First-principles data

Compound & Symmetry & Case & Theory & Remark & Result & experiment \\
\hline
ordered In₀.₂₅Al₀.₇₅Sb₀.₂₅As₀.₇₅ & P3m1 & on the lattice of GaAl3SbAs3 & TASK & - & theoretical band gap 1.63 eV & - \\
Zr₆WPt & I4/mmm & - & vdW-DF-cx & - & density of states within about 0.2 eV of the Fermi level 1.100 states/eV per atom & - \\
SrAuAs & P6₃/mmc & - & r2SCAN meta-GGA & - & lattice constant a 4.488 Å; lattice constant c 8.524 Å; density 8.030 g/cm³; mean distance to the nearest neighbour 2.846 Å & - \\
Ti2CuB2 & Cmmm & - & SOGGA & - & formation energy -0.73 eV/atom & - \\
Mg₂Zn₅O₇ & R3m & - & r2SCAN meta-GGA & - & lattice constant a 3.224 Å; lattice constant c 55.07 Å; density 4.899 g/cm³; mean distance to the nearest neighbour 1.969 Å & - \\
ThSi2-type YSi2 & I41/amd & +1.5% biaxial strain in the (001) plane & PET-OMat-S (machine-learned potential) & without LO-TO splitting & highest zone-center phonon 395 cm-1 & - \\
La₂MnCoSi₆ & Amm2 & -2.25% biaxial strain in the (001) plane & DFT (PBEsol) & - & volume 16.2 Å³/atom & - \\
SrMg2Bi2 & I4/mmm & -2% biaxial strain in the (001) plane & PBEsol+D3 & - & energy relative to the unstrained cell 5.934 meV/atom; mean in-plane stress, positive in tension -1.692 GPa & - \\
SrNiAuCd & R3m & +4.5% biaxial strain in the (11-20) plane & HISS & - & volume 24.9 Å³/atom & - \\
Mo₄Pd & Fmmm & - & PET-OMat-S (machine-learned potential) & without LO-TO splitting & highest zone-center phonon 248 cm-1 & - \\
BaS₃ & P4̄2₁m & +0.5% biaxial strain in the (001) plane & MACE-MPA-0+D3(BJ) (machine-learned potential) & - & volume 25.4 Å³/atom & unstrained BaS3 (P21212): volume 24.16 Å³/atom (diffraction) \\
GaAl₂N₃ & P3m1 & -3% uniaxial strain along [0001], other dimensions held & GLLB-SC & - & theoretical smallest direct gap 5.167 eV & GaAl2N3 (alloy, P63mc): band gap 4.87 eV (film, optical transmittance and reflectance) \\
Pb₂Sn₂HgS₅ & Cm & +0.75% biaxial strain in the (010) plane & HSE06 hybrid DFT & - & lowest optical phonon at the zone centre (negative if imaginary) 24.88 cm⁻¹ & - \\
NiAs-type MgSe & - & +2% biaxial strain in the (0001) plane & WC & - & volume 21.0 Å³/atom & - \\
Pt₃Cd & Cmmm & - & r2SCAN meta-GGA & - & density 18.10 g/cm³; mean distance to the nearest neighbour 2.812 Å; lattice constant a 5.776 Å; lattice constant b 7.798 Å; lattice constant c 2.842 Å; mean distance from the Cd site to its 12 nearest neighbours 2.829 Å & - \\
Rh₅Zn & P4/mmm & +1.6% biaxial strain in the (001) plane & rVV10 & - & theoretical band gap 0.00 eV & - \\
FeNiP & P4/nmm & - & r2SCAN meta-GGA & - & density 7.093 g/cm³; mean distance to the nearest neighbour 2.196 Å; lattice constant a 3.437 Å; lattice constant c 5.766 Å; mean distance from the Ni site to its first shell of neighbours 2.150 Å & - \\
ordered Ba₀.₅Sr₀.₅HfO₃ & R3 & - & MS0 & - & theoretical band gap 5.19 eV & - \\
NiAs-type ScTe & P6₃/mmc & +1.5% uniaxial strain along [11-20] & r2SCAN meta-GGA & doubtful & mean Fermi velocity 2.882 10⁵ m/s & - \\
beta-GaSe & - & +2% biaxial strain in the (10-10) plane, other dimensions held & r2SCAN+D3(BJ) & - & energy relative to the unstrained cell 4.378 meV/atom; mean in-plane stress, positive in tension 1.342 GPa & - \\
AgCdAlTe₃ & Cm & - & TM & - & electron effective mass 0.11 m_e & - \\
ZnGa₂SnN₄ & I4̄2m & - & r2SCAN meta-GGA & - & formation energy -0.35 eV/atom & - \\
TiS₂ & R3m & - & r2SCAN+D3(BJ) & doubtful: the gap is so narrow that the bands may be crossed or inverted & theoretical smallest direct gap 0.950 eV & - \\
Al₂GaBAs₄ & Pmm2 & - & GFN1-xTB (tight binding) & - & volume 19.8 Å³/atom & - \\
Ca2MgNAs & P4/mmm & - & DFT-LDA & - & formation energy -1.16 eV/atom & - \\
WFe₂Ni & I4/mmm & - & r2SCAN meta-GGA & - & density of states within about 0.2 eV of the Fermi level 0.761 states/eV per atom; mean Fermi velocity 3.258 10⁵ m/s; spin polarisation near the Fermi level -45.34 %; largest spin moment on one atom 2.251 μB & - \\
hexagonal FeGe & P6/mmm & -3% biaxial strain in the (10-10) plane & r2SCAN meta-GGA & without LO-TO splitting & highest zone-center phonon 332 cm-1 & unstrained FeGe (cubic B20, P213): highest zone-centre phonon 290 cm⁻¹ (single crystal, far-infrared reflectivity) \\
NaIn₃P₂Te₂ & P4̄m2 & -1% biaxial strain in the (001) plane & HSE06 hybrid DFT & - & volume 31.0 Å³/atom & - \\
TaIr & Pnma & - & rev-vdW-DF2 & - & volume 16.2 Å³/atom & TaIr (Pmma): volume 15.47 Å³/atom (diffraction) \\
Mo₃RhPt₂ & P4/mmm & - & WC & - & formation energy -0.27 eV/atom & - \\
InGa2N2As & P3m1 & +2.4% biaxial strain in the (10-10) plane & SevenNet-l3i5 (machine-learned potential) & - & energy relative to the unstrained cell 8.678 meV/atom; mean in-plane stress, positive in tension 3.377 GPa & - \\
Tl₂Te & P3̄m1 & - & HSE06 hybrid DFT & without LO-TO splitting & highest zone-center phonon 78 cm-1 & - \\